Computed values

* NbHfO4(21-1) (P21/c): PET-MAD, on structures that it relaxed and DFT didn't (remark: on (21−1), N next to Hf, H to O) MLIP activation barrier Ea for dissociation of adsorbed NH3 at MLIP-optimized geometries 0.52 eV, MLIP transition-state energy for NH3 dissociation on MLIP-relaxed structures -0.79 eV, NH3 dissociation final-state energy EFS (adjacent fragments, ML potential energies and geometries) -0.90 eV
* ZnMgO2 (Pbam): r2SCAN calculated electronic band gap 2.6 eV [experimental value: ZnMgO2 (alloy, P63mc): band gap = 4.5 eV (film)]